DFT results

HSE06 hybrid DFT predicts that GeP$_4$Si$_2$ (#87) has a calculated direct band gap of 1.79 eV.

As measured, AgSbO3 (Fd-3m) has a band gap of 2.3 eV (powder, spectroscopic ellipsometry). As measured, AgSbO3 (phase not stated) has a band gap of 2.58 eV. HSE06 hybrid DFT predicts that AgSbO3 (C2/m) has a calculated direct band gap of 1.74 eV and a bandgap calculated with spin–orbit coupling (SOC) of 1.71 eV.

HSE06 hybrid DFT gives Ac2Th2O7 (Fd-3m) a calculated direct band gap of 3.87 eV.

HSE06 hybrid DFT gives Mn$_3$MoO$_6$ (#146) a calculated direct band gap of 2.34 eV, a mass per unit volume of 5.19 g/cm³ and a signed distance to the hull of all other phases (positive above) of 49 meV/atom.

r2SCAN+rVV10 gives BiI$_3$Mg$_3$ (#214) a calculated direct band gap of 1.06 eV.

HSE06 hybrid DFT gives O$_6$S$_4$Zr$_5$ (#139) a calculated direct band gap of 1.90 eV, a bandgap calculated with spin–orbit coupling (SOC) of 1.84 eV, a mass per unit volume of 5.78 g/cm³ and a signed distance to the hull of all other phases (positive above) of 33 meV/atom.

HSE06 hybrid DFT predicts that GdAg7ZnSn3Te4Se8 (P1) has a calculated direct band gap of 1.06 eV.

HSE06 hybrid DFT gives BaGa$_4$O$_7$ (#149) a calculated direct band gap of 4.97 eV.